{"formula": "cubic GaSb", "xc": "B3PW91", "calculated band-gap energy [eV]": 1.05, "experimental value": "band gap = 0.81 eV (zincblende, 4 K)"}
{"formula": "TiMoSe4", "sg": "P-6m2, hexagonal", "xc": "r2SCAN+rVV10", "calculated band-gap energy [eV]": 0.00}
{"formula": "CdF2", "case": "two-dimensional crystal, 180°-twisted bilayer, F-on-Cd stacking", "xc": "HSE06", "calculated band-gap energy [eV]": 5.27}
{"formula": "PbSnSSe", "sg": "Pmm2, orthorhombic", "xc": "rev-vdW-DF2", "calculated band-gap energy [eV]": 0.00}
{"formula": "InGaS2", "case": "sheet, two layers, turned 180°, S over S", "xc": "HSE06", "calculated band-gap energy [eV]": 2.59}
{"formula": "SnS2", "case": "two-dimensional crystal, 180°-twisted bilayer, S-on-S stacking", "xc": "revPBE+D3", "calculated band-gap energy [eV]": 1.46}
{"formula": "NaAgIn2Se4", "sg": "Pc, monoclinic", "case": "superlattice with 2/2 periodicity", "xc": "LDA", "calculated band-gap energy [eV]": 0.40}
{"formula": "V2SSeTe2", "sg": "P3m1", "xc": "r2SCAN+rVV10", "calculated band-gap energy [eV]": 0.00}
{"formula": "HfTiTa2Nb2C6", "sg": "P3m1, trigonal", "case": "superlattice with 1/1 periodicity", "xc": "PBE", "calculated band-gap energy [eV]": 0.00}
{"formula": "Cr2S2Se", "case": "two-dimensional crystal, untwisted bilayer, S over a subsurface S site of the other layer", "xc": "PBE+D3(BJ)", "calculated band-gap energy [eV]": 0.00}
{"formula": "Sb2SeTe2", "case": "two-dimensional crystal, 180°-twisted bilayer, Se-on-Te stacking", "xc": "HSE06@PBE", "calculated band-gap energy [eV]": 0.68}
{"formula": "Mo2S3Se", "sg": "P3m1", "xc": "GW (G0W0 from PBE)", "remark": "doubtful", "calculated band-gap energy [eV]": 1.13, "experimental value": "Mo2S3Se (alloy, P63/mmc): optical gap = 1.79 eV (1 layer, photoluminescence)"}
{"formula": "HgZnSiSe2S2", "sg": "C2, monoclinic", "case": "superlattice with 1/1 periodicity", "xc": "HSE06@PBE", "remark": "doubtful: the step to a band edge, which was taken from another method's bands, may not hold here", "calculated band-gap energy [eV]": 2.02}
{"formula": "Ba2TaSnO6", "sg": "P4/mmm, tetragonal", "xc": "LDA", "calculated band-gap energy [eV]": 0.00}
{"formula": "WS2", "case": "two-dimensional crystal, bilayer, 180° twist, S above a hollow site", "xc": "HSE06", "calculated band-gap energy [eV]": 1.98}
{"formula": "NbWRe2P4", "sg": "Pmm2, orthorhombic", "case": "superlattice with 1/1 periodicity", "xc": "r2SCAN", "calculated band-gap energy [eV]": 0.00}
{"formula": "wurtzite CdS", "sg": "P63mc", "xc": "r2SCAN", "calculated band-gap energy [eV]": 1.62, "experimental value": "band gap = 2.58 eV (at 1.3 K)"}
{"formula": "Cd2PCl", "case": "sheet, two layers, turned 180°, Cd over Cl", "xc": "r2SCAN+D3(BJ)", "calculated band-gap energy [eV]": 0.00}
{"formula": "MoVS2Te2", "sg": "P3m1, trigonal", "xc": "LDA", "calculated band-gap energy [eV]": 0.00}
{"formula": "InGaSSe", "case": "two-dimensional crystal, 180°-twisted bilayer, Se-on-Ga stacking", "xc": "HSE06@PBE", "calculated band-gap energy [eV]": 1.97}
{"formula": "InSe", "case": "two-dimensional crystal, 2L, parallel orientation, Se eclipsing Se", "xc": "HSE06@PBE", "calculated band-gap energy [eV]": 1.83}
{"formula": "WSeTe", "case": "two-dimensional crystal, bilayer, parallel stacking, Te above a hollow site", "xc": "HSE06@PBE", "calculated band-gap energy [eV]": 1.39}
{"formula": "SnGeSeS", "sg": "Pm, monoclinic", "xc": "HSE06@PBE", "calculated band-gap energy [eV]": 1.06}
{"formula": "Nb2TiMoN4", "sg": "P-3m1", "case": "2 + 2 superlattice", "xc": "PBE", "calculated band-gap energy [eV]": 0.00}
{"formula": "Bi2ScAlO6", "sg": "R3m, rhombohedral", "case": "superlattice with 2/2 periodicity", "xc": "PBEsol", "calculated band-gap energy [eV]": 2.52}
{"formula": "AgAuTl2O4", "sg": "P-6m2", "xc": "BLYP", "calculated band-gap energy [eV]": 0.00}
{"formula": "AlGaN2", "sg": "P3m1", "case": "3 + 3 superlattice", "xc": "HSE06@PBE", "calculated band-gap energy [eV]": 3.92}
{"formula": "Co3Ni3N2", "sg": "P312, trigonal", "case": "superlattice with 2/2 periodicity", "xc": "PBE", "calculated band-gap energy [eV]": 0.00}
{"formula": "In2AlAs3", "sg": "P3m1, trigonal", "xc": "revPBE", "calculated band-gap energy [eV]": 0.36}
{"formula": "SrMg2Bi2", "sg": "P-3m1, trigonal", "xc": "PBEsol", "calculated band-gap energy [eV]": 0.44}
{"formula": "In2TeSe", "case": "two-dimensional crystal, bilayer, parallel stacking, Se above a hollow site", "xc": "PBE+D3(BJ)", "calculated band-gap energy [eV]": 0.82}
{"formula": "Y4AlGaN6", "sg": "P-3m1", "case": "2 + 2 superlattice", "xc": "HSE06@PBE", "calculated band-gap energy [eV]": 1.81}